Simulation summary

monoclinic AgGa(SeO4)2 in C2/m by r2SCAN+rVV10 -> volume 12.9 Å³ per atom
zinc-blende BeSe in F-43m by DFT-r2SCAN -> volume 17.2 Å³ per atom
Ti3GaC2 in P63/mmc by DFT-r2SCAN -> volume 12.5 Å³ per atom
TiPt3Cu2 in Cmmm by DFT-r2SCAN -> volume 14.0 Å³ per atom
monoclinic Na2MnO3 in C2/m by DFT-r2SCAN -> volume 10.2 Å³ per atom
orthorhombic Sc2FeRu2Rh3B2 in Pbam by DFT-r2SCAN -> volume 13.0 Å³ per atom
orthorhombic AlTeI in Pnnm by DFT-r2SCAN -> volume 39.5 Å³ per atom
monoclinic P4O3S6 in P2_1/m by r2SCAN+D4 -> volume 21.3 Å³ per atom
RaF2 in Fm-3m by r2SCAN+U -> volume 21.8 Å³ per atom [experiment: volume 21.65 Å³/atom (diffraction)]
orthorhombic Sr2GaN in Cmcm by DFT-r2SCAN -> volume 24.5 Å³ per atom
tetragonal LiAu2Cd in I-4m2 by DFT-r2SCAN -> volume 17.1 Å³ per atom
rhombohedral CaVO2 in R-3m by r2SCANh -> volume 11.5 Å³ per atom
monoclinic TlBiP2S6 in P2_1 by r2SCAN+rVV10 -> volume 23.8 Å³ per atom [experiment: volume 23.81 Å³/atom (273 K, diffraction)]
tetragonal FePd6Au in P4/mmm by DFT-r2SCAN -> volume 15.0 Å³ per atom
hexagonal Mg2Mn3O8 in P6_3mc by r2SCAN+U -> volume 10.2 Å³ per atom
CaAl2Si2-type BaMg2As2 by DFT-HSE06 -> volume 27.0 Å³ per atom
Ru2FeSi in R-3m by DFT-r2SCAN -> volume 12.7 Å³ per atom
rhombohedral NbCo2Ni in R-3m by DFT-r2SCAN -> volume 11.9 Å³ per atom
HgGa4As4Se in R3m by r2SCAN+rVV10 -> volume 23.6 Å³ per atom
monoclinic BaPt2P3 in P2_1/c by DFT-r2SCAN -> volume 22.6 Å³ per atom
tetragonal Sc2Co in I4/mcm by DFT-r2SCAN -> volume 18.8 Å³ per atom [experiment: volume 19.04 Å³/atom (diffraction)]
monoclinic Ag2MgSiSe3S in Cm by DFT-r2SCAN -> volume 24.2 Å³ per atom
orthorhombic YCoGa in Pnma, NSP calculation by DFT-r2SCAN -> volume 17.4 Å³ per atom
rhombohedral Ba2BN2Br in R-3m by DFT-r2SCAN -> volume 25.5 Å³ per atom
rhombohedral Mn2(PO4)3 in R-3 by r2SCAN+U -> volume 11.9 Å³ per atom
TiPt6Al in Fm-3m by DFT-r2SCAN -> volume 14.9 Å³ per atom
A-site-ordered perovskite SrCu3Ru4O12 by DFT-r2SCAN -> volume 10.3 Å³ per atom
tetragonal AgHg2AlTe4 in I-4 by r2SCAN+rVV10 -> volume 32.4 Å³ per atom
In3AlN4 in Cm by DFT-HSE06 -> volume 14.1 Å³ per atom
cubic Ca4CuIn12 in Im-3m by DFT-r2SCAN -> volume 25.1 Å³ per atom
orthorhombic KAs in P2_12_12_1 by DFT-r2SCAN -> volume 31.4 Å³ per atom [experiment: volume 34.11 Å³/atom (diffraction)]
tetragonal KLiZnS2 in I-4m2 by DFT-r2SCAN -> volume 20.5 Å³ per atom